First-principles data

formula & space group & case & functional & remark & result & observed \\
\hline
InCuSe & R-3m & - & vdW-DF-cx & doubtful: the k-mesh, or the interpolation on it, may be too coarse & average DOS within approximately ±0.4 eV of the Fermi level 0.375 states/eV per atom & - \\
FeNi$_{2}$B & Pnma, No. 62 & biaxially strained by +0.5% in the (001) plane & DFT-r2SCAN & - & average DOS within approximately ±0.4 eV of the Fermi level 0.590 states/eV per atom; electron spin polarization in an energy window around E$_{F}$ -42.81 %; maximum site-projected spin moment 2.782 Bohr magnetons & - \\
TiTa$_{2}$VS$_{8}$ & P2/m, No. 10 & - & vdW-DF2 & - & average DOS within approximately ±0.4 eV of the Fermi level 0.524 states/eV per atom; electron spin polarization in an energy window around E$_{F}$ 23.53 %; maximum site-projected spin moment 1.317 Bohr magnetons & - \\
BiSb$_{3}$S$_{3}$ & R-3m, No. 166 & (0001) plane strained biaxially by +2%, remaining dimensions unchanged & r²SCAN+D3(BJ) & - & average DOS within approximately ±0.4 eV of the Fermi level 0.087 states/eV per atom; strain energy per atom 8.269 meV atom⁻¹; average in-plane stress (tensile positive) 2.329 GPa & - \\
PtSn$_{2}$Ta$_{2}$S$_{10}$ & P-3m1, No. 164 & fixed PtSn$_{2}$V$_{2}$S$_{10}$ cell & r²SCAN+D3(BJ) & - & average DOS within approximately ±0.4 eV of the Fermi level 0.229 states/eV per atom & - \\
NbMo$_{3}$Se$_{6}$Te$_{2}$ & P3m1, No. 156 & biaxially strained by +0.8% in the (0001) plane & rev-vdW-DF2 & doubtful: the average over energy may be far from the value at the Fermi level itself, and can even change the other way & average DOS within approximately ±0.4 eV of the Fermi level 0.266 states/eV per atom & - \\
FeIn4 & Im-3m & spins 120° spiral & DFT-r2SCAN & - & average DOS within approximately ±0.4 eV of the Fermi level 0.538 states/eV per atom; maximum site-projected spin moment 2.521 Bohr magnetons & - \\
BeCu$_{2}$PbSe$_{4}$ & C2, No. 5 & - & DFT-r2SCAN & - & average DOS within approximately ±0.4 eV of the Fermi level 0.358 states/eV per atom; total-energy difference E − E(ordered I-42m) 5.020 meV atom⁻¹ & - \\
4Hb-TaS2 & P63/mmc & +1% biaxial strain in the (0001) plane & rev-vdW-DF2 & - & average DOS within approximately ±0.4 eV of the Fermi level 0.538 states/eV per atom; strain energy per atom 2.757 meV atom⁻¹; average in-plane stress (tensile positive) 2.332 GPa & - \\
Sc$_{4}$ZrO & C2/c, No. 15 & uniaxially strained by +3% along [100] & vdW-DF2 & - & average DOS within approximately ±0.4 eV of the Fermi level 1.234 states/eV per atom & - \\
MoWCoNi$_{2}$Si$_{4}$ & C2, No. 5 & ordered, space group C2, 0% unlike pairs & r²SCAN+rVV10 & - & average DOS within approximately ±0.4 eV of the Fermi level 0.461 states/eV per atom; total-energy difference E − E(ordered Cm) -0.717 meV atom⁻¹ & - \\
NiIn5 & I4/mcm & -0.75% biaxial strain in the (001) plane & N12 & - & average DOS within approximately ±0.4 eV of the Fermi level 0.377 states/eV per atom & - \\
L12 CrPd$_{3}$ & - & biaxially strained by +1.6% in the (001) plane & DFT-PBEsol & - & average DOS within approximately ±0.4 eV of the Fermi level 1.163 states/eV per atom; maximum site-projected spin moment 3.052 Bohr magnetons; strain energy per atom 4.156 meV atom⁻¹; average in-plane stress (tensile positive) 2.884 GPa & - \\
Mo16AgAu & C2/m & +1.6% uniaxial strain along [100], other dimensions held & DFT-PBEsol & - & average DOS within approximately ±0.4 eV of the Fermi level 0.868 states/eV per atom; strain energy per atom 3.734 meV atom⁻¹; uniaxial stress (tension positive) 4.762 GPa & - \\
Ti2Ir & Fd-3m & +2.4% biaxial strain in the (111) plane, other dimensions held & DFT-PBEsol & - & average DOS within approximately ±0.4 eV of the Fermi level 1.283 states/eV per atom; strain energy per atom 20.76 meV atom⁻¹; average in-plane stress (tensile positive) 8.747 GPa & - \\
Zr8Cu2FeNi & P422 & +3.6% shear strain between [001] and [110] & DFT-r2SCAN & - & average DOS within approximately ±0.4 eV of the Fermi level 1.161 states/eV per atom; strain energy per atom 1.805 meV atom⁻¹; shear stress 0.881 GPa & - \\
MgZrRuRh & P-42m, No. 111 & - & MS-PBEl & - & average DOS within approximately ±0.4 eV of the Fermi level 0.507 states/eV per atom & - \\
Ge$_{3}$Bi$_{2}$Se$_{6}$ & R3m, No. 160 & 1.5 GPa & rev-vdW-DF2 & - & average DOS within approximately ±0.4 eV of the Fermi level 0.217 states/eV per atom & - \\
Co$_{3}$Ga$_{2}$Al & I4/mmm, No. 139 & ordered, space group I4/mmm, 56% unlike pairs & DFT-PBEsol & - & average DOS within approximately ±0.4 eV of the Fermi level 0.585 states/eV per atom; total-energy difference E − E(ordered P4/mmm) 0.118 meV atom⁻¹ & - \\
CdCu$_{2}$O$_{3}$ & Pmmn, No. 59 & - & MS0 & - & average DOS within approximately ±0.4 eV of the Fermi level 0.276 states/eV per atom & - \\
Sc$_{3}$Zn$_{4}$Si$_{4}$ & Immm, No. 71 & uniaxially strained by -2.4% along [010] & DFT-r2SCAN & - & average DOS within approximately ±0.4 eV of the Fermi level 0.411 states/eV per atom; strain energy per atom 4.057 meV atom⁻¹; uniaxial stress (tension positive) -3.211 GPa & - \\
WCd$_{12}$ & Im-3, No. 204 & - & OFR2 & - & average DOS within approximately ±0.4 eV of the Fermi level 0.409 states/eV per atom & - \\
MnFe$_{2}$PtNi$_{2}$ & P4mm, No. 99 & biaxially strained by +2% in the (001) plane & SCAN+rVV10 & doubtful & average DOS within approximately ±0.4 eV of the Fermi level 0.658 states/eV per atom; maximum site-projected spin moment 3.755 Bohr magnetons & - \\
eta-manganese(II) nitride & - & ferromagnetic (100) sheets with alternating magnetization & DFT-PBEsol & - & average DOS within approximately ±0.4 eV of the Fermi level 0.644 states/eV per atom; maximum site-projected spin moment 2.601 Bohr magnetons; total energy relative to the ferromagnetically initialized calculation -151.3 meV per Mn atom & Mn3N2 (I4/mmm): ordered moment = 3.4 μB (for Mn, 11 K, neutron powder diffraction) \\
SrCaMg2Cu4 & P4/mmm & - & DFT (LDA) & - & average DOS within approximately ±0.4 eV of the Fermi level 0.427 states/eV per atom & - \\
Ge4SSe6Te & P3m1 & - & DFT (LDA) & - & average DOS within approximately ±0.4 eV of the Fermi level 0.372 states/eV per atom & - \\
Rb$_{2}$CoF$_{4}$ & I4/mmm, No. 139 & ferromagnetic configuration & DFT-r2SCAN & doubtful: the run may have ended in a false, metastable or unconverged electronic or spin state & average DOS within approximately ±0.4 eV of the Fermi level 0.401 states/eV per atom; electron spin polarization in an energy window around E$_{F}$ -100 % & - \\
MoPdSi & Pnma, No. 62 & - & HSE03 & - & average DOS within approximately ±0.4 eV of the Fermi level 0.513 states/eV per atom & - \\
Pb$_{4}$SO$_{7}$ & R3, No. 146 & - & BEEF-vdW & - & average DOS within approximately ±0.4 eV of the Fermi level 0.485 states/eV per atom & - \\
In$_{5}$GaNAs$_{5}$ & Cm, No. 8 & 2 GPa & DFT-PBEsol & - & average DOS within approximately ±0.4 eV of the Fermi level 0.125 states/eV per atom & - \\
In$_{7}$PN$_{4}$Sb$_{2}$ & R3m, No. 160 & - & DFT-r2SCAN & - & average DOS within approximately ±0.4 eV of the Fermi level 0.235 states/eV per atom & - \\
ZrTa$_{3}$Pt$_{2}$Ge$_{4}$ & P-1, No. 2 & - & SG4 & - & average DOS within approximately ±0.4 eV of the Fermi level 0.384 states/eV per atom & - \\